First-principles data

crystal; space group; method; result; expt.
LaTaON₂; Fmmm; HSE06 hybrid DFT; "calculated least direct gap 1.68 eV; density 9.28 g/cm³; energy above competing phases 51 meV/atom"; LaTaON2 (alloy, Imma): band gap = 2.0 eV (optical measurement)
Sr₄SnAs₄; P4̄3n; HSE06 hybrid DFT; calculated least direct gap 1.43 eV; -
NbSbO₄; Pbcn; r2SCAN meta-GGA; calculated band gap 3.0 eV; NbSbO4 (Pna21): band gap = 3.1 eV (powder, diffuse reflectance)
Sm₃GaO₆; Cmc2₁; r2SCAN meta-GGA; formation energy -3.4 eV/atom; -